Simulation summary

La2Fe2Si2N (C2/m) by r²SCAN → B_0 86 GPa
RbTe2Y (P63/mmc, #194) by r²SCAN → B_0 30 GPa
MnMoN2 (Pbcm, #57) by r²SCAN → B_0 252 GPa
AsCe (Fm-3m, #225) by r²SCAN → B_0 61 GPa
Ba2CuGeSi2 (Pmm2) by r2SCAN+rVV10 → B_0 59 GPa
A15 Nb3Sb by r²SCAN → B_0 181 GPa
Cl4MnNa (P2/c, #13) by r2SCAN+rVV10 → B_0 27 GPa
Cr2Se4Ti (C2/m, #12) by r²SCAN → B_0 73 GPa
AgKTe3Zr (P21/m, #11) by r2SCAN+rVV10 → B_0 29 GPa
AgInSe4Zn2 (I-42m, #121) by r²SCAN → B_0 58 GPa
Li4O5W (I4, #79) by r²SCAN → B_0 77 GPa
Bi2CoY6 (P-62m, #189) by r²SCAN → B_0 59 GPa
AgPtAsS2 (Cmc21) by r2SCAN+rVV10 → B_0 107 GPa
SSi8Te7 (R3m, #160) by r2SCAN+rVV10 → B_0 41 GPa
CaRhAl (Pnma) by r²SCAN → B_0 83 GPa
Cl6IrTl3 (P21/c, #14) by r2SCAN+rVV10 → B_0 23 GPa
Al8CoMg2 (P4/mmm, #123) by r²SCAN → B_0 87 GPa
K4O5Ru (C2, #5) by r²SCAN → B_0 31 GPa
F4Hg3Se (Cc, #9) by r2SCAN+rVV10 → B_0 37 GPa
O8ScV2Y (I-4m2, #119) by r²SCAN → B_0 149 GPa
LiRh3Zr2 (P-3m1, #164) by r²SCAN → B_0 160 GPa
C2HfNb2 (Immm, #71) by r²SCAN → B_0 214 GPa
CaCuRh (Pnma, #62) by r²SCAN → B_0 87 GPa
BaAgZn (P-6m2) by r²SCAN → B_0 34 GPa
CaMnO3 (Pnma, #62) by r2SCAN+U → B_0 194 GPa [lab value: bulk modulus 154.4 GPa (orthorhombic perovskite, powder, energy-dispersive XRD under pressure)]
GdI6K2Tl (R3, #146) by r2SCAN+rVV10 → B_0 13 GPa
YPt2 (Fd-3m) by r²SCAN → B_0 179 GPa
Ca7N2Sb3 (I4/mmm, #139) by r²SCAN → B_0 55 GPa
OSn2Zr6 (P4/mnc, #128) by GGA-PBEsol → B_0 128 GPa
Al2CGa (P63/mmc, #194) by r²SCAN → B_0 115 GPa
As3Fe4Ge (Pm, #6) by r²SCAN → B_0 85 GPa
Hf4N3 (R-3m) by r²SCAN → B_0 236 GPa